1. trigonal TiSnO3 (P-31m, #162): HSE06 theoretical band gap 2.90 eV; vs experiment: TiSnO3 (R-3): band gap = 1.82 eV (powder, diffuse reflectance)
2. trigonal LiAu2Al2 (P-3m1, #164): r²SCAN theoretical band gap 0.00 eV
3. orthorhombic Be2ThB2O7 (Pmn21, #31): HSE06 theoretical band gap 6.47 eV
4. hexagonal KBa2Cu3P3 (P-6m2, #187): PBEsol theoretical band gap 0.00 eV
5. tetragonal MgPd3In (I4mm, #107): PBEsol theoretical band gap 0.00 eV
6. Nb2ReOs (Fm-3m): PBE0 theoretical band gap 0.00 eV
7. cubic Y3Sb5O12 (I-43m, #217): r²SCAN theoretical band gap 3.61 eV
8. rhombohedral HfSnO3 (R-3, #148): HSE06 theoretical band gap 3.59 eV